Computed values

At the r2SCAN+rVV10 level, PtTiS4 [P4122] shows a ΔEf of -0.92 eV atom⁻¹.
According to PBEsol, CsSc16Te20 [P-6m2] has a volume of 30.8 Å³/atom.
According to r2SCAN+rVV10, BeSnP2 [P-4m2] has a theoretical density of 3.95 g/cm^3 and a cohesive energy per atom of 3.89 eV atom⁻¹.
According to r2SCAN+U, Mn15O16 [I41/amd] has a shear elastic modulus of 64 GPa and a Young's modulus E of 169 GPa.
According to r2SCAN+rVV10, Pt3Ag2Au4 [C2/m] has a ΔEf of -0.04 eV atom⁻¹.
At the r2SCAN level, the (150) surface of C49 TiSi2 [Cmcm] shows an E_surf of 1.75 J/m2.
At the r2SCAN+rVV10 level, Sr3TeS2 [P-3m1] shows a calculated E_gap of 1.89 eV.
At the r2SCAN level, LiNb2CO2 [P-3m1] shows a theoretical density of 6.25 g/cm^3, an energy above the convex hull of competing phases of 79 meV atom⁻¹, a cohesive energy per atom of 6.50 eV atom⁻¹ and a DOS(EF) of 0.17 per eV per atom.
According to r2SCAN, Sc2Ti2C3 [C2/m] has a ΔEf of -0.76 eV atom⁻¹.
At the r2SCAN+rVV10 level, BaSrC3 [P21/m] shows a ΔEf of -0.14 eV atom⁻¹.
According to r2SCAN, Sn2NbO4 [P42/m] has a Wulff-shape surface energy Σγ_hkl A_hkl/ΣA_hkl of 0.49 J/m2, a surface area fraction of the dominant form on the equilibrium crystal shape of 60 %, an equilibrium morphology flatness of 1, an elongation of the equilibrium crystal shape of 1.73, a sphericity of the Wulff shape of 0.87 and a formation energy ΔEf for a 5 nm crystallite of -1.897 eV atom⁻¹.
At the r2SCAN level, four-layer hexagonal BaRuO3 shows a Wulff-shape surface energy Σγ_hkl A_hkl/ΣA_hkl of 1.07 J/m2, a surface area fraction of the dominant form on the equilibrium crystal shape of 38 %, an equilibrium morphology flatness of 1, an elongation of the equilibrium crystal shape of 1.23, a sphericity of the Wulff shape of 0.96 and a formation energy ΔEf for a 5 nm crystallite of -1.933 eV atom⁻¹.
At the r2SCAN+U level, CuMg4O5 [C2/m] shows a calculated direct band gap of 2.04 eV.
At the r2SCAN+rVV10 level, In [P-3m1] shows a volume of 27.6 Å³/atom. As measured, In (I4/mmm) has a volume of 26.14 Å³/atom (diffraction).
At the r2SCAN level, Co2AlGe [Fm-3m] shows a highest magnetic moment on any atom of 0.80 Bohr magnetons, a volume magnetization μ0M of 0.34 T, an abs(P(EF)) of 43 % and an energy by which FM order is favored over the best competing order of 54 meV per magnetic atom.
At the r2SCAN level, the LuZr2NiPt2Sn2Bi (100) surface [C2221] (spin-restricted) (remark: may be polar) shows an E_surf of 1.60 J/m2.